Calculated properties

crystal; theory; atomic volume [Å³/atom]; experiment
zinc-blende CdSe; PET-OMAD-S (machine-learned potential); 28.1; CdSe (P63mc): volume 28.05 Å³/atom (diffraction)